Simulation summary

| Formula | Symmetry | Case | Method | Calculated band gap [eV] | experiment |
|---|---|---|---|---|---|
| Bi1 In1 Te2 | R3m | - | B1WC | 0.8 | - |
| Pt1 Ru1 Si2 Ti2 | Pmn2$_{1}$ | - | LAK | 0.0 | - |
| ZrGa2-type TiAl$_{2}$ | - | - | HSE03 | 0.0 | - |
| Cr2 Mg1 O5 | Cmcm | in the MgV$_{2}$O$_{5}$ lattice | HSE06 | 0.0 | - |
| CaAlSnH | P3m1 | - | HSE06 | 0.9 | - |
| Ag1 Ga1 Se2 | P$\bar{4}$m2 | in the AgAlSe$_{2}$ lattice | HSE06 | 1.0 | unstrained Ag1 Ga1 Se2 (I-42d): band gap = 1.8 eV (powder, optical band gap) |
| Ga1 N5 Sc2 Y2 | Immm | in the Y$_{2}$Sc$_{2}$InN$_{5}$ lattice | HSE06 | 1.6 | - |
| Al1 O4 Sb1 | P2/c | - | rev-vdW-DF2 | 2.4 | - |
| Ag1 Al2 Mg1 Sr1 | Imm2 | - | PBEsol | 0.0 | - |
| Cd1 Hg2 S3 | Cc | - | PBEsol | 0.0 | - |
| Ca1 Mn1 O8 Se2 | C2/m | - | r2SCAN0 | 5.3 | - |
| Cs1 F4 K1 O2 W1 | Cm | - | HSE06 | 4.6 | - |